formula & space group & theory & remark & calculated E_gap [eV] & experiment \\
\hline
RhUC2 & #59 & r2SCAN & - & 0.00 & - \\
YBiO2Cl2 & P4/nmm & HSE06 & - & 3.89 & - \\
KSbS2 & #14 & HSE06 with spin-orbit coupling & - & 2.29 & KSbS2 (C2/c): band gap 1.67 eV (polycrystal, 300 K, database entry flagged as not calculated) \\
Ba2HfGeO6 & Fm-3m & HSE06 & - & 5.83 & - \\
InKO2 & #166 & G0W0 with spin-orbit coupling & - & 4.32 & - \\
PdMgLa & #189 & PBEsol & - & 0.00 & - \\
TbSc4S5 & C2/m & r2SCAN & 4f levels left out & 0.00 & - \\
Al2SrSi2O8 & #147 & HSE06 & - & 6.76 & - \\
Cs2Sr2C3O9 & #199 & HSE06 & - & 6.49 & - \\
NbAgBr6 & #148 & r²SCAN+rVV10 & - & 1.19 & - \\
TlPd & #191 & r²SCAN+rVV10 & - & 0.00 & - \\
Pb2SeI2 & #166 & HSE06 & - & 1.86 & - \\
TlK2Cl3 & #123 & DD-r²SCANH with spin-orbit coupling & - & 5.40 & - \\
FeTaP & #216 & r2SCAN & - & 1.04 & - \\
Bi2YNa3 & #164 & HSE06 & - & 0.54 & - \\
Ti2O4·3H2O & #5 & r²SCAN+rVV10 & - & 3.43 & - \\